crystal & symmetry & system & experiment & functional & remark & volume [Å³/atom] \\
\hline
Pt4Au & R-3m & - & - & DFT-PBEsol & - & 15.4 \\
tetragonal Y2ScInN4 & P4/mmm, No. 123 & +3% (001) biaxial strain & - & DFT (LDA) & - & 13.6 \\
monoclinic VSb4 & C2/c, No. 15 & - & - & HISS & doubtful: it relaxed to a cell whose proportions differ from the given one's by over 8% & 29.3 \\
tetragonal FeIr3 & P4/mmm, No. 123 & +1.2% (110) biaxial strain & - & DFT-PBEsol & - & 13.6 \\
rhombohedral LaGaO3 & - & - & volume 11.91 Å³/atom (diffraction) & DFT-r2SCAN & - & 11.8 \\
hexagonal AlSH & P-6m2, No. 187 & - & - & DFT-PBEsol & - & 11.0 \\
HfRuI6 & P-31m & -1.5% biaxial strain in the (0001) plane & - & rVV10 & - & 34.9 \\
shirokshinite (KNaMg2Si4O10F2) & - & -3% uniaxial deformation along [100] & unstrained KNaMg2Si4O10F2 (C2/m): volume 12.02 Å³/atom (diffraction) & PET-MAD-S 1.6 (machine-learned potential) & - & 11.9 \\
Ta4V3 & P6/mmm & - & - & PET-OMAD-S (machine-learned potential) & - & 15.8 \\
LaIrAs & I41md & - & - & DFT-PBEsol & - & 21.5 \\
trigonal InB2P2Sb & P3m1, No. 156 & - & - & DFT (LDA) & - & 17.6 \\
Mg2NiZn & Fm-3m & - & - & vdW-DF-C09 & - & 15.0 \\
stannite Cu2CdGeSe4 & I-42m, No. 121 & -3.6% (001) biaxial strain & - & DFT (LDA) & - & 21.5 \\
trigonal TiCo5S6 & P-31m, No. 162 & - & - & DFT-PBEsol & - & 12.4 \\
LaSH & P-6m2 & - & - & DFT-PBEsol & - & 17.6 \\
monoclinic Mg2Zn2OTe3 & Cm, No. 8 & - & - & MACE-MPA-0 (machine-learned potential) & - & 25.5 \\